First-principles data

Within GGA-PBE, 15R-ZnS (R3m) (under uniaxial strain of +0.5% in the [1-100] direction) is found to have a lattice constant a of 3.861 Å, a lattice constant c of 47.17 Å, a density of 3.998 g/cm³, a mean distance to the nearest neighbour of 2.359 Å, a shortest distance from S to its first shell of neighbours of 2.358 Å and a longest distance from S to its first shell of neighbours of 2.363 Å. In the lab, unstrained ZnS (SiC-type polytype, c = 46.79 A, R3m) shows a = 3.822, c = 46.79 Å. In the lab, unstrained ZnS (α, P63mc) shows a density of 3.98 g/cm³ (300 K). Cu6ZnBi (Pmm2) (under biaxial strain of +1% in the (010) plane) was studied in r²SCAN, where its lattice constant a equals 4.250 Å, its lattice constant b equals 5.651 Å, its lattice constant c equals 4.650 Å, its density equals 9.749 g/cm³, its mean distance to the nearest neighbour equals 2.543 Å and its shortest distance from Cu to its first shell of neighbours equals 2.435 Å. Within GGA-PBEsol, NiAgCuAl (F-43m) is found to have a lattice constant a of 5.937 Å, a density of 8.162 g/cm³ and a mean distance to the nearest neighbour of 2.571 Å. Within GGA-PBEsol, In2Al5AsSb4P2 (Cm) is found to have a lattice constant a of 18.39 Å, a lattice constant b of 4.228 Å, a lattice constant c of 10.38 Å, a density of 4.383 g/cm³, a mean distance to the nearest neighbour of 2.523 Å and a β of the conventional cell of 111.9 °. Within GGA-PBE, LuTaO4 (P2/c) (under uniaxial strain of +0.75% in the [100] direction) (remark: doubtful: this method may have relaxed the cell to another structure than the given one) is found to have a lattice constant a of 5.044 Å, a lattice constant b of 5.728 Å, a lattice constant c of 5.236 Å, a density of 9.237 g/cm³, a mean distance to the nearest neighbour of 1.984 Å and a shortest distance from O to its first shell of neighbours of 1.903 Å. Experimentally, LuTaO4 (M'-type fergusonite, P2/a, P2/c) has a = 5.237, b = 5.424, c = 5.058 Å (ceramic, P2/a setting, powder XRD, on the paper's own axes). Experimentally, unstrained LuTaO4 (phase not stated) has a density of 9.75 g/cm³. A two-dimensional structure of VSnSe4 was studied in GGA-PBE, where its lattice constant a equals 3.551 Å, its lattice constant b equals 6.662 Å, its mean distance to the nearest neighbour equals 2.559 Å and its height between the outermost atoms equals 3.133 Å. Within GGA-PBE, Li2AgAl3O6 (C2/m) (under biaxial strain of -1.6% in the (001) plane) is found to have a lattice constant a of 10.49 Å, a lattice constant b of 2.828 Å, a lattice constant c of 8.672 Å, a density of 4.441 g/cm³, a mean distance to the nearest neighbour of 1.989 Å and a shortest distance from Al to its first shell of neighbours of 1.871 Å. Within GGA-PBEsol, YAlO3 (R-3c) is found to have a lattice constant a of 5.257 Å, a lattice constant c of 12.60 Å, a density of 5.417 g/cm³, a mean distance to the nearest neighbour of 1.956 Å, a shortest distance from Al to its first shell of neighbours of 1.888 Å and a longest distance from Al to its first shell of neighbours of 1.888 Å. When YAlO3 (perovskite, Pnma) is measured, the density is 5.35 g/cm³ (from unit-cell volume). BaFe4B (Pnma) was studied in GGA-PBE, where its lattice constant a equals 5.637 Å, its lattice constant b equals 5.464 Å and its lattice constant c equals 11.37 Å. ordered Cd0.25Zn0.75Te (P3m1) (under biaxial strain of -1.2% in the (0001) plane) was studied in GGA-PBEsol, where its lattice constant a equals 4.296 Å, its lattice constant c equals 14.49 Å, its density equals 5.870 g/cm³, its mean distance to the nearest neighbour equals 2.643 Å, its shortest distance from Zn to its first shell of neighbours equals 2.620 Å and its longest distance from Zn to its first shell of neighbours equals 2.634 Å. Within GGA-PBE, TaNb2Ni3 (Pmma) is found to have a lattice constant a of 13.27 Å, a lattice constant b of 2.762 Å and a lattice constant c of 4.707 Å. SrAl2ZrO6 (P4/mmm) (2 GPa) was studied in r²SCAN, where its lattice constant a equals 3.673 Å, its lattice constant c equals 7.354 Å, its density equals 5.503 g/cm³, its mean distance to the nearest neighbour equals 1.974 Å, its shortest distance from Al to its first shell of neighbours equals 1.815 Å and its longest distance from Al to its first shell of neighbours equals 1.862 Å. Cu2FeSn (Amm2) (at 2 GPa) was studied in GGA-PBE, where its lattice constant a equals 4.379 Å, its lattice constant b equals 5.389 Å, its lattice constant c equals 9.580 Å, its density equals 8.863 g/cm³, its mean distance to the nearest neighbour equals 2.603 Å and its shortest distance from Cu to its first shell of neighbours equals 2.516 Å. ordered Hf0.5Zr0.5O2 (P21) was studied in GGA-PBEsol, where its lattice constant a equals 5.103 Å, its lattice constant b equals 5.187 Å, its lattice constant c equals 5.269 Å, its density equals 8.059 g/cm³, its mean distance to the nearest neighbour equals 2.075 Å and its β of the conventional cell equals 99.58 °. YScN2 (P3m1) (+1% biaxial strain in the (0001) plane) was studied in GGA-PBEsol, where its lattice constant a equals 3.336 Å, its lattice constant c equals 16.09 Å, its density equals 5.201 g/cm³, its mean distance to the nearest neighbour equals 2.332 Å, its shortest distance from Sc to its first shell of neighbours equals 2.300 Å and its longest distance from Sc to its first shell of neighbours equals 2.306 Å. PbSiGe2 (P3m1) (under uniaxial strain of -1.5% in the [11-20] direction) was studied in GGA-PBEsol, where its lattice constant a equals 4.168 Å, its lattice constant c equals 6.932 Å, its density equals 6.121 g/cm³, its mean distance to the nearest neighbour equals 2.484 Å, its shortest distance from Ge to its first shell of neighbours equals 2.410 Å and its longest distance from Ge to its first shell of neighbours equals 2.720 Å. Within GGA-PBEsol, ordered InP0.4Sb0.6 (R3m) (under biaxial strain of -2.25% in the (11-20) plane) is found to have a lattice constant a of 4.375 Å, a lattice constant c of 53.17 Å, a density of 5.548 g/cm³, a mean distance to the nearest neighbour of 2.641 Å, a shortest distance from In to its first shell of neighbours of 2.516 Å and a longest distance from In to its first shell of neighbours of 2.791 Å. KCdSb (P4/nmm) (under uniaxial strain of -1.5% in the [110] direction) was studied in r²SCAN, where its lattice constant a equals 4.799 Å, its lattice constant c equals 8.328 Å, its density equals 4.732 g/cm³, its mean distance to the nearest neighbour equals 3.160 Å, its shortest distance from Sb to its first shell of neighbours equals 2.972 Å and its longest distance from Sb to its first shell of neighbours equals 2.972 Å. As measured, unstrained KCdSb (tetragonal, P4/nmm) has a = 4.778, c = 8.277 Å (powder XRD). Cd2SSe (R3m) (at 3 GPa) was studied in GGA-PBE, where its lattice constant a equals 4.210 Å, its lattice constant c equals 20.67 Å, its density equals 5.272 g/cm³, its mean distance to the nearest neighbour equals 2.553 Å and its mean distance from the Cd site to its 4 nearest neighbours equals 2.581 Å. In6CS (P-6m2) was studied in GGA-PBE, where its lattice constant a equals 4.727 Å, its lattice constant c equals 11.65 Å, its density equals 5.401 g/cm³ and its mean distance to the nearest neighbour equals 2.519 Å. Within GGA-PBEsol, W3SeO12 (P4mm) (4 GPa) is found to have a lattice constant a of 7.347 Å, a lattice constant c of 3.892 Å and a density of 6.500 g/cm³. IrPt2PdSi4 (Pm) was studied in GGA-PBE, where its lattice constant a equals 5.558 Å, its lattice constant b equals 3.584 Å, its lattice constant c equals 6.037 Å, its density equals 11.06 g/cm³, its mean distance to the nearest neighbour equals 2.426 Å and its β of the conventional cell equals 90.41 °. Within PBE+U, NaCr11O17 (R3m) is found to have a lattice constant a of 5.987 Å and a lattice constant c of 36.06 Å. Within GGA-PBE, ScAlO3 (Cm) (under biaxial strain of -1% in the (100) plane) is found to have a lattice constant a of 12.78 Å, a lattice constant b of 3.109 Å, a lattice constant c of 5.903 Å, a density of 3.505 g/cm³, a mean distance to the nearest neighbour of 1.876 Å and a shortest distance from O to its first shell of neighbours of 1.811 Å. In experiments on unstrained ScAlO3 (perovskite, Pnma), the density is 4.28 g/cm³.